DFT results

- K2B4O7 (P-1): optB88-vdW a 6.502 Å, b 9.554 Å, c 10.417 Å, α 89.44 °, lattice angle β 77.21 °, γ 78.75 °
- β-RuP4 (P-1): optB86b-vdW ΔHf -0.47 eV per atom
- LuSi (Cmcm): vdW-DF3-opt2 mean atomic volume 19.7 Å3/atom
- wakefieldite (CeVO4): HSE06 effective isotropic shear modulus μ 39.9 GPa, E_iso 107 GPa, effective isotropic Poisson ratio 0.347, elastic stiffness c11 200 GPa, elastic stiffness c12 36.8 GPa, elastic stiffness c13 78.6 GPa
- ZnGa2O4 spinel, at the r2SCAN geometry: an optimally tuned hybrid with spin-orbit coupling calculated band-gap energy 5.21 eV
- Gd3Ga5O12 (Ia-3d): vdW-DF-cx vL 6.20 km/s, transverse speed of sound 3.36 km/s, Debye characteristic temperature 489 K [experimental value: longitudinal speed of sound = 6.4 km/s (garnet, single crystal, 293 K, Hill average of single-crystal constants, adiabatic, ultrasonic pulse), transverse speed of sound = 3.529 km/s (garnet, single crystal, 298 K, Hill average of single-crystal constants, adiabatic, ultrasonic pulse), Debye temperature = 515 K (garnet, from elastic constants)]
- A15 Cr3Si: revTPSS mean atomic volume 11.2 Å3/atom [experimental value: volume = 11.81 Å³/atom (diffraction)]
- zinc-blende AlP (F-43m): PBE a 5.508 Å [experimental value: a = 5.431 Å (cubic)]
- Re4Si7 (Cm): r²SCANh ΔHf -0.49 eV per atom
- BaV6O11 (P63/mmc): r²SCAN+D3 mean atomic volume 10.6 Å3/atom
- chromite (FeCr2O4): optB86b-vdW calculated band-gap energy 0.00 eV [experimental value: FeCr2O4 (Fddd): band gap = 2.5 eV (single crystal, 10 K, optical conductivity onset from reflectivity)]
- Rh2Si (Pnma): SCAN mean atomic volume 12.9 Å3/atom
- BaCrO4 (Pnma): PBE0 a 9.079 Å, b 5.601 Å, c 7.350 Å [experimental value: a = 9.103, b = 5.526, c = 7.337 Å (diffraction, on the paper's own axes)]
- CsErZnTe3 (Cmcm): vdW-DF3-opt2 ΔHf -1.09 eV per atom
- bixbyite-type Tm2S3, at the r2SCAN geometry: HSE06 (remark: 4f levels left out) calculated band-gap energy 3.17 eV [experimental value: Tm2S3 (cubic): band gap = 2.43 eV]
- tetragonal EuVO4 (I4_1/amd): rVV10 mean atomic volume 14.4 Å3/atom
- pyrochlore-type La2Zr2O7: PBE0 ΔHf -3.68 eV per atom [experimental value: formation enthalpy = -4102 kJ/mol, or -3.865 eV/atom (powder, 298 K, high-temperature oxide melt drop solution calorimetry)]
- A15 V3Si: r2SCAN net magnetic moment μ 0.19 μ_B/atom
- zincblende CuF: RPBE net magnetic moment μ 0.00 μ_B/atom
- CaB6 (Pm-3m): HSEsol calculated minimum direct band gap 0.33 eV [experimental value: band gap = 1.15 eV (cubic hexaboride, single crystal, ARPES combined with RIXS and x-ray absorption)]
- BaCuSeF (P4/nmm), at the r2SCAN geometry: B3LYP calculated band-gap energy 2.96 eV [experimental value: band gap = 3.0 eV (298 K, bulk sample, undoped)]
- PdIn (Pm-3m): revTPSS mean atomic volume 17.0 Å3/atom
- gamma-Ag2WO4 (Fd-3m), at the r2SCAN geometry: mTASK calculated minimum direct band gap 3.50 eV [experimental value: band gap = 3.21 eV (powder, diffuse reflectance)]
- PtHg2 (P4/mmm): rev-vdW-DF2 ΔHf -0.03 eV per atom [experimental value: formation enthalpy = -5.5 kcal/mol]
- CdIn2S4 (Fd-3m): r2SCAN crystal cohesive energy 3.34 eV per atom
- half-Heusler ZrCoSb: PBE0 mean atomic volume 18.2 Å3/atom
- PdCrO2 (R-3m): LDA B0 197 GPa
- P-phase NaNbO3: optB88-vdW ΔHf -2.77 eV per atom [experimental value: formation enthalpy = -1299 kJ/mol, or -2.692 eV/atom (orthorhombic perovskite, powder, 298 K, oxide melt solution calorimetry with thermochemical cycle)]
- 1T-VSe2 (P-3m1): optB86b-vdW effective isotropic shear modulus μ 28.2 GPa, E_iso 68.8 GPa, effective isotropic Poisson ratio 0.220, elastic stiffness c11 129 GPa, elastic stiffness c12 21.6 GPa, elastic stiffness c13 19.4 GPa
- Na2SiO3 (Cmc2_1): BLYP ΔHf -2.46 eV per atom [experimental value: formation enthalpy = -360 kcal/mol, or -2.6 eV/atom (298 K)]
- L10 FePt (P4/mmm): r²SCAN+D4 vL 4.79 km/s, transverse speed of sound 2.47 km/s, Debye characteristic temperature 339 K [experimental value: FePt (L1_0, P4/mmm): Debye temperature = 340 K (correlated Debye model)]
- powellite (CaMoO4): B3LYP B0 75 GPa [experimental value: bulk modulus = 80.5 GPa (single crystal, 298 K, Reuss value from single-crystal elastic constants)]